DFT results

Q: What does PBEsol give for CoGe [Pm-3m]?
A: The elastic constant C12 is 153.9 GPa, the elastic constant C44 is 37.51 GPa, the maximum local spin moment is 0.722 μ_B, the orientationally averaged unscreened plasma frequency is 5.951 eV, the ⟨ρλ⟩ (orientational average) is 9.101 10⁻¹⁶ Ω m² and the Poisson's ratio (Hill) is 0.408.

Q: What does PBEsol give for tetragonal NiRuCu₂ [No. 139]?
A: The elastic constant C12 is 198.4 GPa, the elastic constant C13 is 189.2 GPa, the elastic constant C33 is 249.1 GPa, the elastic constant C44 is 116.6 GPa, the maximum local spin moment is 0.899 μ_B and the orientationally averaged unscreened plasma frequency is 3.459 eV.

Q: What does PBEsol give for fcc Ir [Fm-3m] (remark: doubtful)?
A: The elastic constant C12 is 262.4 GPa.
As measured, it has a C12 of 242 GPa (single crystal, 300 K).

Q: What does PBEsol give for tetragonal ZrVGe₂ [No. 123]?
A: The elastic constant C12 is 156.2 GPa, the elastic constant C13 is 30.53 GPa, the elastic constant C33 is 285.8 GPa, the elastic constant C44 is 16.58 GPa, the maximum local spin moment is 0.485 μ_B and the orientationally averaged unscreened plasma frequency is 3.128 eV.